| crystal | symmetry | system | theory | theoretical smallest direct gap [eV] | expt. |
|---|---|---|---|---|---|
| orthorhombic HAlO<sub>2</sub> | Pmn2<sub>1</sub> | - | GW (G₀W₀@PBE) | 8.357 | - |
| hexagonal ordered Si<sub>0.5</sub>Ge<sub>0.5</sub> | P-6m2 | - | HSE06 | 0.831 | - |
| w-BN | P63mc | - | PBE0@PBE | 10.66 | BN (hexagonal (layered), P63/mmc): smallest direct gap 6.42 eV (film, 300 K, photocurrent excitation spectroscopy) |
| cubic WO<sub>3</sub> | Pm-3m | ε_[001] = -1.5%, uniaxial | HSE06@PBE | 3.206 | unstrained WO3 (P21/c): smallest direct gap 3.5 eV (direct optical gap, photoelectrochemical) |
| cubic perovskite TiSrO<sub>3</sub> | - | - | PBE | 2.232 | smallest direct gap 3.75 eV (perovskite, ellipsometry) |
| monoclinic Al<sub>2</sub>Ga<sub>2</sub>N<sub>3</sub>P | Pm | - | HSE06@PBE | 1.226 | - |
| AgInAsI | R3m | -4.5% biaxial strain in the (11-20) plane | PBE+D3 | 0.160 | - |
| cubic LiH | Fm-3m | under uniaxial strain of +1.6% in the [111] direction, other dimensions fixed | PBEsol | 2.737 | - |
| calcite-type AlBO<sub>3</sub> | - | - | HSE06 | 7.936 | - |
| orthorhombic HfO<sub>2</sub> | Pbcn | P = 6 GPa | r2SCAN | 5.460 | HfO2 (phase not stated) at ambient pressure: smallest direct gap 5.9 eV |
| tetragonal ordered Ge<sub>0.5</sub>Si<sub>0.5</sub>O<sub>2</sub> | I-4 | - | PBEsol | 4.803 | - |
| monoclinic NbTaO<sub>5</sub> | P2/m | P = 20 GPa | r2SCAN | 3.329 | - |